formula  symmetry  functional  remark  result  measured
LaBr₂F  P6₃/mmc  HSE06  -  calculated least direct gap 5.11 eV; calculated band gap with spin-orbit coupling 4.98 eV  -
Cu2ZnSiTeSe3  P1  HSE06  -  calculated least direct gap 1.79 eV; calculated band gap with spin-orbit coupling 1.67 eV  -
spinel HgIn₂S₄  -  HSE06  -  calculated least direct gap 1.78 eV; calculated band gap with spin-orbit coupling 1.49 eV  smallest direct gap 1.75 eV (optical reflection), band gap 2.0 eV (spinel, 300 K, direct, optical)
RhAsSe  P2₁3  HSE06  -  calculated least direct gap 1.95 eV; calculated band gap with spin-orbit coupling 1.49 eV  -
CaSn₂O₅  Cmcm  HSE06  -  calculated least direct gap 3.29 eV; calculated band gap with spin-orbit coupling 3.23 eV  -
RuC₄O₄  Ibam  HSE06  -  calculated least direct gap 3.14 eV; calculated band gap with spin-orbit coupling 3.11 eV  -
Cs₂AlHF₄  Pnma  HSE06  -  calculated least direct gap 7.05 eV  -
BaCaNb4N8  P-31m  HSE06  -  calculated least direct gap 3.45 eV  -
Sm3SbO3  C2/m  HSE06  4f levels left out  calculated least direct gap 1.46 eV; calculated band gap with spin-orbit coupling 1.03 eV  -
galena (PbS)  Fm-3m  HSE06+D3  -  calculated least direct gap 0.64 eV; calculated band gap with spin-orbit coupling 0.13 eV; density 7.86 g/cm³; energy above competing phases -305 meV/atom  smallest direct gap 0.41 eV (rocksalt, 300 K), band gap 0.41 eV (bulk), density 7500 kg/m³, or 7.5 g/cm³ (cubic, 299 K)
ordered Ba₀.₅Ca₀.₅MgPF  P4/nmm  HSE06  -  calculated least direct gap 2.30 eV; calculated band gap with spin-orbit coupling 2.27 eV  -
CsNi(SCN)₃  P2₁/c  HSE06  -  calculated least direct gap 3.41 eV; calculated band gap with spin-orbit coupling 3.39 eV  -
LaMg₂PN₄  I-42m  HSE06  -  calculated least direct gap 3.89 eV  -
Sr₃Al₂N₄  Pnna  HSE06  -  calculated least direct gap 3.08 eV; calculated band gap with spin-orbit coupling 3.01 eV  -
Ag2CdGeSe2S2  C2  HSE06  -  calculated least direct gap 1.30 eV; calculated band gap with spin-orbit coupling 1.26 eV  -
CaZn2Sb2  P-3m1  HSE06  -  calculated least direct gap 0.49 eV; calculated band gap with spin-orbit coupling 0.24 eV  band gap 0.26 eV (polycrystal, thermal gap from the Seebeck maximum)